Simulation summary

CdFe2O4 in I4_1/amd, tetragonal was studied in r²SCAN, where its hole mass (harmonic mean over directions) equals 1.300 m_e and its largest spin moment on one atom equals 4.080 μB.
Within MACE-MPA-0 (machine-learned potential), MnCo2Ni in P4/mmm is found to have a lowest optical phonon at the zone centre (negative if imaginary) of 163.2 cm⁻¹.
Within HSE06, GeS in Pnma, orthorhombic (using the GeSe cell parameters) is found to have a computed smallest direct gap of 2.222 eV. Experimentally, GeS (layered orthorhombic, Pnma) has a smallest direct gap of 1.66 eV (nanostructure, 300 K, photoluminescence).
GaIn2PAs2 in I-4m2, tetragonal was studied in r2SCAN+rVV10 (remark: doubtful: it includes the strain energy of another functional's geometry), where its formation energy equals -0.35 eV per atom.
LiNbO2 in P3m1, trigonal was studied in rev-vdW-DF2, where its density of states within about 0.4 eV of the Fermi level equals 0.266 states/eV per atom.
K4AsF in R-3m was studied in PBE, where its volume equals 31.9 Å³ per atom.
Within optB88-vdW, GeBi2Te4 in R3m, rhombohedral (remark: doubtful) is found to have a mean electron effective mass of 0.35 electron masses.
Sn2SSe in R-3m, rhombohedral (using the Ge2SSe cell parameters) was studied in PBEsol, where its mean distance to the nearest neighbour equals 2.703 Å and its mean distance from the Sn site to its 6 nearest neighbours equals 2.726 Å.
WZrSe4 in P-6m2, hexagonal was studied in PBE+D3(BJ) (remark: doubtful), where its density of states within about 0.2 eV of the Fermi level equals 0.205 states/eV per atom.
CaBe2As2 in P-3m1 (+2% uniaxial strain along [0001], other dimensions held) was studied in PBEsol (remark: without LO-TO splitting), where its highest zone-center phonon frequency equals 455 cm⁻¹.
AgSbS2 in Pmmm was studied in PBEsol, where its density of states within about 0.2 eV of the Fermi level equals 0.513 states/eV per atom and its mean Fermi velocity equals 5.486 10⁵ m/s.
Within PBEsol, TiSiC2 in P3m1, trigonal (P3m1 ordering, 12% unlike pairs) is found to have a formation energy of -0.16 eV per atom.
PbSnO3 in Amm2, orthorhombic was studied in r²SCAN, where its computed band gap equals 1.51 eV. Experiment gives PbSnO3 (Fd-3m) a band gap of 2.8 eV (powder, UV-vis diffuse reflectance).
Mo7CrN8 in Pmm2, orthorhombic (+2.4% isotropic strain within the (001) plane) was studied in LDA, where its density of states within about 0.4 eV of the Fermi level equals 0.494 states/eV per atom.
In4NPAs2 in Cm, monoclinic was studied in PBE, where its energy relative to the Pm order with 62% unlike pairs equals 14.80 meV/atom.
Within revTPSS, WSe3 in Pm-3m, cubic (remark: doubtful: it includes the strain energy of another functional's geometry) is found to have a formation energy of 0.29 eV per atom.
Mg4SnGeSi2O12 in P1, triclinic (+2% isotropic strain within the (100) plane) was studied in PBEsol, where its lattice constant a equals 5.429 Å, its lattice constant b equals 6.993 Å, its lattice constant c equals 7.090 Å, its density equals 3.651 g/cm³, its mean distance to the nearest neighbour equals 1.781 Å and its shortest distance from Si to its first shell of neighbours equals 1.630 Å.
Within PBEsol, W3MoO12 in P4, tetragonal (-1.2% isotropic strain within the (100) plane) is found to have an energy relative to the unstrained cell of 2.749 meV/atom and a mean in-plane stress, positive in tension of -2.474 GPa.
LiH in Fm-3m, cubic was studied in PBE, where its computed smallest direct gap equals 2.965 eV.
Within r²SCAN, La2LuAlO6 in P-6m2, hexagonal is found to have a formation energy of -3.59 eV per atom.
TaVN2 in P-6m2, hexagonal was studied in PET-MAD-S 1.6 (machine-learned potential), where its volume equals 9.8 Å³ per atom.
Within PBEsol, YCuTi2O6 in Pmn2_1, orthorhombic is found to have a formation energy of -2.85 eV per atom.
A freestanding sheet of Ge2MnTe4 was studied in LDA, where its net magnetic moment equals 0.36 μB per atom.
Ge5SiN8 in F-43m, cubic (+1.5% uniaxial deformation along [001]) was studied in PBE, where its energy relative to the unstrained cell equals 2.021 meV/atom and its uniaxial stress, positive in tension equals 4.261 GPa.
Within PBE, AuNiCu4Ga4 in P4mm (remark: doubtful: it includes the strain energy of another functional's geometry) is found to have a formation energy of -0.02 eV per atom.
Within PET-MAD-S 1.6 (machine-learned potential), Pb4Zn2SeTe5 in Pm, monoclinic is found to have a volume of 33.6 Å³ per atom.
Within PBE, Ta4CN in P312, trigonal (remark: doubtful: it includes the strain energy of another functional's geometry) is found to have a formation energy of -0.84 eV per atom.
IrRhNiAl3 in P4mm was studied in PBEsol, where its density equals 9.414 g/cm³, its mean distance to the nearest neighbour equals 2.536 Å, its lattice constant a equals 2.956 Å, its lattice constant c equals 8.777 Å and its mean distance from the Rh site to its 14 nearest neighbours equals 2.734 Å.
MgCd2ZnO4 in P3m1 (+1.2% biaxial strain in the (10-10) plane) was studied in PBEsol, where its lattice constant c equals 11.34 Å, its density equals 5.582 g/cm³, its mean distance to the nearest neighbour equals 2.046 Å, its shortest distance from Mg to its first shell of neighbours equals 1.975 Å, its longest distance from Mg to its first shell of neighbours equals 2.039 Å and its strain normal to the (10-10) plane equals -1.523 %.
Within r²SCAN, Bi2Te3 in R-3m, rhombohedral (under biaxial strain of +2.4% in the (0001) plane, other dimensions fixed) is found to have a computed band gap of 0.40 eV. Experiment gives unstrained Bi2Te3 (R-3m) a band gap of 0.15 eV (300 K).
WS2 in Fd-3m, cubic was studied in SevenNet-0 (machine-learned potential), where its lowest optical phonon at the zone centre (negative if imaginary) equals -74.90 cm⁻¹.
Within PET-OMat-S (machine-learned potential), PtPdSnSi in Pmc2_1, orthorhombic (-1.5% isotropic strain within the (010) plane) is found to have an energy relative to the unstrained cell of 3.877 meV/atom and a mean in-plane stress, positive in tension of -2.149 GPa.